Rb4ZrTiSb4 [I222] was studied in LDA (remark: doubtful: it includes the strain energy of another functional's geometry), where its formation energy equals -0.42 eV/atom.
Within mBEEF, AgIn2AsS2 [I-4m2] is found to have a hole mass (harmonic mean over directions) of 0.179 m_e.
InGa2Al3As6 [P3m1] was studied in HSE06, where its computed smallest direct gap equals 1.400 eV and its hole mass (harmonic mean over directions) equals 0.273 m_e.
Within PBEsol, IrB2 [Pmmn] is found to have a bulk modulus of 297 GPa.
Experimentally, UPdAs2 (P4/nmm) has an ordered moment of 1.69 μB (for U, 8.7 K, neutron diffraction). Within PBEsol, UPdAs2 [P4/nmm] is found to have a density of states within about 0.2 eV of the Fermi level of 1.454 states/eV per atom, a spin polarisation near the Fermi level of 77.02 % and a largest spin moment on one atom of 1.214 μB.
Within r2SCAN, Ge4Si3C [R3m] is found to have a volume of 19.0 Å³/atom.
Within SG4, NiAg5 [Cmmm] (on the lattice of PdAg5) is found to have a density of states within about 0.2 eV of the Fermi level of 0.410 states/eV per atom.
CaZnO2 [Pmmn] was studied in HSEsol, where its computed band gap equals 3.93 eV.
Pb4CdTe5 [I4/mmm] was studied in r2SCAN (remark: doubtful), where its hole mass (harmonic mean over directions) equals 0.170 m_e.
Ni4AgSe8 [F-43m] (uniaxial [111] strain of +2.4%) was studied in PBEsol, where its computed band gap equals 0.00 eV.
CCl3F3Sn [C2/m] was studied in HSE06+D3, where its density equals 2.452 g/cm³, its mean distance to the nearest neighbour equals 1.807 Å, its lattice constant a equals 12.75 Å, its lattice constant b equals 9.269 Å, its lattice constant c equals 6.743 Å and its β of the conventional cell equals 91.13 °.
Within r2SCAN0, alpha-oxygen (O) ((100) in-plane biaxial strain of -1.5%) is found to have a computed band gap of 5.64 eV.
IrAl2 [Fm-3m] (uniaxial [111] strain of -1%) was studied in HSE06, where its computed band gap equals 0.00 eV.
Within PBEsol+D3(BJ), KNaTl2Cl8 [I-4] (uniaxial [100] strain of -1%) (remark: doubtful) is found to have a hole mass (harmonic mean over directions) of 2.408 m_e.
C6H16O4P2 [P-1] (P = 2 GPa) was studied in HSE06+BSE, where its binding energy of the lowest direct exciton equals 0.806 eV, its energy of the lowest bright exciton equals 4.545 eV and its refractive index at 589 nm with excitons equals 1.867.
NbB12 [Fm-3m] was studied in LAK, where its volume equals 7.7 Å³/atom.
Ti3Ga2 [P4/mbm] was studied in PET-OMAD-S (machine-learned potential) (remark: without LO-TO splitting), where its highest zone-center phonon equals 329 cm-1.
LiHgPS4 [I-4] was studied in PET-MAD-S 1.6+D3(BJ) (machine-learned potential), where its volume equals 23.0 Å³/atom.
Hf5W4 [I4/mmm] was studied in PET-OMAD-S (machine-learned potential), where its bulk modulus equals 140 GPa.
Within rMS-RPBEl, LaAlC [Cmcm] (remark: doubtful: it includes the strain energy of another functional's geometry) is found to have a formation energy of -0.29 eV/atom.
MgTeMoO6 [P21212] (+3% (001) biaxial strain, out-of-plane dimension fixed) was studied in HSE06, where its computed band gap equals 4.29 eV.
Experimentally, SnClI (Pnma) has a = 8.42, b = 4.43, c = 10.04 Å (X-ray diffraction, on the paper's own axes). SnClI [Pnma] (uniaxial [010] strain of +1%) was studied in r2SCAN+rVV10, where its lattice constant a equals 8.505 Å, its lattice constant b equals 4.427 Å, its lattice constant c equals 10.09 Å, its density equals 4.913 g/cm³, its mean distance to the nearest neighbour equals 2.772 Å and its shortest distance from Sn to its first shell of neighbours equals 2.616 Å.
Within r2SCAN, RbLi2BrCl2 [Immm] (uniaxial [010] strain of +0.8%) (remark: doubtful) is found to have a hole mass (harmonic mean over directions) of 1.539 m_e.
Within PBEsol, LaNd2SnO [P4/mmm] is found to have a formation energy of -1.67 eV/atom.
Within PBEsol+SOC, Mg6MnO8 [Fm-3m] (-1% uniaxial strain along [001]) is found to have a magnetic moment of 0.20 μB/atom.
Hf3ZrO8 [Amm2] (+1% biaxial strain in the (001) plane) was studied in optB88-vdW, where its computed smallest direct gap equals 4.354 eV.
Within PET-OMAD-S (machine-learned potential), MgTaCu4 [F-43m] (remark: without LO-TO splitting) is found to have a highest zone-center phonon of 347 cm-1.
CsCl-type CaHg [Pm-3m] was studied in HSE06, where its volume equals 27.1 Å³/atom.
SnSi5N8 [Pm] ([010], [001] shear strain component = +6.75%) was studied in DD-RSH-CAM (remark: doubtful: differences from other cells or methods may come from unequal k-meshes, smearings or other settings), where its computed band gap equals 5.44 eV.
Within PET-OMat-S (machine-learned potential), CuHg2GaSe4 [Ama2] is found to have a formation energy of -0.32 eV/atom.
Within LDA, Na2Ta2Se3S [P3m1] ((0001) in-plane biaxial strain of +2%) is found to have a hole mass (harmonic mean over directions) of 0.662 m_e, an energy relative to the unstrained cell of 7.754 meV/atom and a mean in-plane stress, positive in tension of 3.476 GPa.
Within PBEsol, ZrPt7 [Fm-3m] (uniaxially strained by +3% along [111], zero transverse strain) is found to have a density of states within about 0.2 eV of the Fermi level of 1.015 states/eV per atom, an energy relative to the unstrained cell of 15.59 meV/atom and a uniaxial stress, positive in tension of 10.42 GPa.